Computed values

At the LDA level, TaPtAl (F-43m, no. 216) shows an arithmetic mean of the Voigt and Reuss shear moduli of 86.15 GPa, a polycrystalline Young's modulus (Hill) of 225.5 GPa, a single-crystal elastic constant C11 of 283.9 GPa, a single-crystal elastic constant C12 of 152.7 GPa and a single-crystal elastic constant C44 of 103.4 GPa.
At the GGA-PBEsol level, ordered HgS0.5Te0.5 (Pmn2_1, no. 31) (at p = 1.5 GPa) (remark: without LO-TO splitting) shows an ω_max(Γ) of 262 cm⁻¹.
At the HSE12 level, Ra2SrS3 (Immm, no. 71) shows a calculated E_gap of 3.52 eV.
At the EAM (force field) level, NiAl (P3m1, no. 156) (remark: doubtful: it relaxed to a cell whose proportions differ from the given one's by over 8%) shows a volume of 13.7 Å³/atom. As measured, NiAl (Pm-3m) has a volume of 11.96 Å³/atom (diffraction).
At the vdW-DF3-opt2 level, CaBi (P6_3/mmc, no. 194) (+1.6% isotropic strain within the (0001) plane) shows a density of states within about 0.2 eV of the Fermi energy of 0.356 states/eV per atom, a mean Fermi velocity ⟨v_F⟩ of 7.305 10⁵ m/s and a mean in-plane normal stress in the tension-positive convention of 1.247 GPa.
According to MACE-MPA-0 (machine-learned potential), VNb (P4/nmm, no. 129) has a lowest zone-centre optic mode frequency (negative when imaginary) of 110.7 cm⁻¹.
According to r²SCAN, MgWO4 (Cmcm, no. 63) has a lowest zone-centre optic mode frequency (negative when imaginary) of 91.91 cm⁻¹, a mean phonon thermal conductivity κ_ph at a temperature of 300 K of 7.037 W/(m·K) and a mean κ_lat of the monoisotopic crystal at T = 300 K of 7.104 W/(m·K).
At the GGA-PBEsol level, BaNi3O4 (Cmmm, no. 65) shows a net magnetization of 0.21 μ_B/atom.
According to GGA-PBEsol, Ga2AlPAs2 (Imm2) has an incompressibility of 75 GPa.
According to r2SCAN+SOC, Zn3Mg3Se5Te (P3m1, no. 156) has a volume of 25.5 Å³/atom.
At the evGW0@r2SCAN level, Ba2LaTaO6 (C2/m) shows a calculated minimum vertical band gap of 5.515 eV.
At the HSE level, rock-salt TaC (Fm-3m, no. 225) (+1.6% isotropic strain within the (110) plane) shows a density of states within about 0.2 eV of the Fermi energy of 0.256 states/eV per atom, a mean Fermi velocity ⟨v_F⟩ of 11.65 10⁵ m/s and a mean in-plane normal stress in the tension-positive convention of 11.01 GPa.